Calculated properties

CuGaSeTe (space group Cc), (010) facet, t_film = 8.3 Å; DFT (PBE); surface energy σ 0.3 J/m^2
Fe4Sb3AsS4 (space group P1); DFT (PBE) (remark: doubtful: it includes the strain energy of another functional's geometry); ΔEf -0.4 eV atom⁻¹
B20 cobalt monosilicide, point defect Sn_Si, 1 of 16 replaced; DFT (PBE); energy of substitution 2.4 eV
α-copper metavanadate (space group P-1); vdW-DF-C09; net magnetic moment μ 0.0 μ_B/atom
ordered ScSbSe₁.₅S₀.₅Te, 2D slab; DFT (PBE); enthalpy of mixing from the two-dimensional end members ScSbSe₂Te and ScSbS₂Te of the same structure type -16.21 meV atom⁻¹
WNb3 (space group Pmmm), under -0.8% of biaxial strain in the (100) plane ({110} on the underlying cubic axes); DFT (PBEsol); lattice parameter a 3.211 Å; lattice parameter b 4.538 Å; unit-cell parameter c 4.626 Å
ordered In₀.₇₅Ga₀.₂₅As (space group P1), neutral point defect V_In (site 3 of 3), calculated in a cell of 32 atoms; r2SCAN meta-GGA; calculated width of the largest electronic gap close to EF 0.203 eV; calculated energy of the lowest unoccupied state relative to the highest occupied state 0.000 eV [observed: undoped In0.75Ga0.25As (alloy, F-43m): band gap = 0.57 eV (12 K, band-to-band photoluminescence peak)]
GaAl3N4 (space group C222), neutral Ga vacancy, under -2.4% of biaxial strain in the (110) plane ({100} on the underlying cubic axes), 32-atom cell; DFT-LDA; total spin moment ms of the cell 3 μB; largest atomic spin magnetic moment 0.239 μB
ordered Si₀.₅Ge₀.₂₅Sn₀.₂₅ (space group P3m1), (11-20) facet, H-terminated 4.1 Å slab; DFT-LDA; ionisation energy 5.6 eV
wurtzite CdSe (space group P63mc), (10-10) surface, 15.2 Å film; WC; calculated Eg^dir 0.967 eV [observed: bulk CdSe (P63mc): band gap = 1.7 eV (300 K)]
LuAu2In (space group Fm-3m); r2SCAN meta-GGA; calculated band gap 0.0 eV
IrNi₂Cu (space group Pmmm); MACE-MPA-0 (machine-learned potential) (remark: without LO-TO splitting); highest-frequency Γ mode without LO–TO splitting 227 cm-1
BiScAl₂O₆ (space group R3); rSCAN; calculated width of the largest electronic gap close to EF 3.461 eV; calculated energy of the lowest unoccupied state relative to the highest occupied state 3.461 eV
CuNi₁₁Al₄ (space group Pm-3m); PET-OMat-S (machine-learned potential); highest zone-center phonon frequency of the computed cell 343.2 cm-1; alloy formation enthalpy from the Fm-3m parent compounds Cu₃Al and Ni₃Al -18.38 meV atom⁻¹
PdTe₂ (palladium ditelluride) (space group P-3m1), (10-10) facet, t_film = 10.5 Å; DFT-LDA (remark: doubtful); density of states N(E) averaged over approximately EF ± 0.2 eV 0.304 states/eV per atom
NbW₂CrP₂ (space group P4mm), (110) facet, t_film = 6.8 Å; r2SCAN meta-GGA (remark: doubtful); work function Φ 4.7 eV
ordered MgSn₀.₅Si₀.₅N₂ (space group I-4), neutral point defect V_Mg (site 1 of 2), 32-atom cell, chemical potentials of the pure elements; DFT (PBEsol); E_f 6.6 eV
laitakarite (Bi₄Se₃), neutral point defect V_Se (6-fold site), biaxially strained by +0.8% in the (0001) plane, supercell of 28 atoms, bismuth-rich; PBE+D4 (remark: doubtful: it includes the strain energy of another functional's geometry); E_f 1.6 eV
AuHO₂ (space group Pmn2₁), 2D slab, number of layers: 2; HSE06@PBE; EA 4.8 eV
rhombohedral germanium telluride, (11-20) facet, t_film = 10.4 Å; DFT (PBE); ionisation energy 4.7 eV
CsAlO₂ (cesium aluminate) (space group I4₁/amd), point defect Hg_Al, -1% biaxial strain in the (001) plane, 1/8 doping; LAK; calculated width of the largest electronic gap close to EF 3.424 eV; calculated energy of the lowest unoccupied state relative to the highest occupied state 0.000 eV
FeB-type hafnium monosilicide, (001) facet, t_film = 13.1 Å; PET-OMAD-S (machine-learned potential); surface energy σ 2.3 J/m^2
NbHfTe4 (space group P-6m2), neutral Te-on-Nb antisite, 24-atom cell; r2SCAN+rVV10; density of states N(E) averaged over approximately EF ± 0.4 eV 0.437 states/eV per atom
ordered AlP₀.₅As₀.₅ (space group R-3m), neutral point defect Al_P, calculated in a cell of 52 atoms; DFT (PBE); density of states N(E) averaged over approximately EF ± 0.4 eV 0.298 states/eV per atom